When joséite-B (Bi₄Te₂S) is calculated with r²SCAN+D4, the cell volume per atom is 33.0 A^3/atom.
We ran r²SCAN+U on BaMg₂V₂O₈ [P-3, trigonal] and found that its theoretical band gap is 4.45 eV.
When the Zr₄Rh₂N (111) surface [Fd-3m, cubic] is calculated with the study of adsorption in HSE06 (starting from r²SCAN's structures), the adsorption energy E_ads of CO calculated with the HSE06 hybrid functional is -2.939 eV.
We ran DFT-r2SCAN on Li3Pu2Rh4 [P-3m1] and found that its net spin moment is 1.00 μ_B/atom.
When IrTaO₄ [I4₁md, tetragonal] is calculated with r²SCAN+rVV10, the heat of formation is -2.10 eV atom⁻¹.
When ordered ZnGeSb₀.₅P₁.₅ [C2, monoclinic] is calculated with derived from a search for surface states (r²SCAN) (remark: may differ on a face or cut of like energy), the surface-to-bulk band gap ratio (semilocal DFT) is 54 %.
When Sc3Ti5N8 [R-3m] is calculated with DFT-r2SCAN, the net spin moment is 0.00 μ_B/atom.
When La₈Ir₂₄ZnGa₁₅ [Cmm2, orthorhombic] is calculated with DFT-r2SCAN, the compression modulus is 183 GPa.
When Ge(SeO3)2 (P21/c) is measured, the band gap is 5.27 eV (powder, optical diffuse reflectance). We ran DFT-HSE06 on Ge(SeO₃)₂ [P2₁/c, monoclinic] and found that its theoretical band gap is 5.77 eV.
When KFeF₄ [Cmcm, orthorhombic] is calculated with r²SCAN+U, the theoretical band gap is 3.62 eV.
We ran DFT-r2SCAN on the (041) surface of HfZr2N [Cmc21] and found that its surface energy is 2.06 J/m².
When Sc4SbS3 [P63/mmc] is calculated with DFT-r2SCAN, the heat of formation is -1.84 eV atom⁻¹.
We ran r²SCAN+rVV10 on the Ag₂GeS₃ (100) surface [Cmc2₁, orthorhombic] and found that its surface energy is 0.29 J/m².
We ran DFT-r2SCAN on HfTiP [Pnma, orthorhombic] (remark: the magnetic order is undecided) and found that its largest local moment is 0.13 μ_B, its spontaneous magnetization is 0.05 T, its spin polarization ratio at the Fermi energy (absolute value) is 36 % and its energy gain of the FM state over the most stable alternative spin configuration is 0.0 meV per magnetic atom.
We ran r²SCAN+rVV10 on Cd4TeSe2S [I-42m] and found that its compression modulus is 53 GPa.
When V_Sn⁰ in La₃PtSn [Pnma, orthorhombic] (Sn-rich) is calculated with r²SCAN+rVV10, the formation energy is 3.13 eV.
When the (010) surface of V2Te2O9 [Fdd2] is calculated with DFT-r2SCAN, the surface energy is 0.42 J/m².
When the La₃CuGeSe₇ (0001) surface [P6₃, hexagonal] is calculated with DFT-r2SCAN (remark: may be polar), the surface energy is 0.61 J/m².
We ran DFT-r2SCAN on the calcite-type InBO₃ (10-14) surface and found that its ΔE_ads of undissociated H₂ at the r²SCAN level is -0.15 eV.
When TiCo (Pm-3m) is measured, the formation enthalpy is -82.6 kJ/mol (298 K, direct synthesis calorimetry). We ran OFR2 on B2 TiCo [Pm-3m, cubic] and found that its heat of formation is -0.45 eV atom⁻¹.
We ran r²SCAN+rVV10 on ThSnGe [Cmcm] and found that its net spin moment is 0.00 μ_B/atom.
We ran DFT-HSE06 on Hf15NbO32 [P1] and found that its theoretical band gap is 1.83 eV.
When Ag₁₆Cu₈PtO₄(PO₄)₇ [P1, triclinic] is calculated with DFT-HSE06, the theoretical band gap is 0.84 eV.
We ran DFT-r2SCAN on Ba₂AuBi [Fm-3m, cubic] and found that its shear modulus G is 16 GPa and its Young's modulus is 42 GPa.
We ran DFT-r2SCAN on the Zr₅Al₃ (411) surface [I4/mcm, tetragonal] and found that its surface energy is 1.81 J/m².
We ran DFT-r2SCAN on Bi7MoSi8O28 [P1] and found that its cell volume per atom is 13.3 A^3/atom.
We ran r²SCAN+U, scaled to measurement on Zn2GeSiN4 [P21] and found that its Mn²⁺ luminescence energy from r2SCAN+U is 2.16 eV.
When Cu2HgSiTe2Se2 [C2] is calculated with DFT-HSE06, the theoretical smallest direct gap is 0.84 eV.
When Ga₂VO₄ [Imma, orthorhombic] is calculated with r²SCANh, the theoretical band gap is 0.35 eV.
When the SmMgCo (170) surface [Cmcm, orthorhombic] is calculated with DFT-r2SCAN, the electron work function is 3.37 eV.
When GaBi₂Te [P4/mmm, tetragonal] is calculated with r²SCAN+rVV10, the shear modulus G is 20 GPa and the Young's modulus is 54 GPa.
We ran r²SCAN+rVV10 on cubic BaSnO₃ and found that its self-trapped hole level depth is 0.95 eV and its self-trapping energy for holes is 0.218 eV.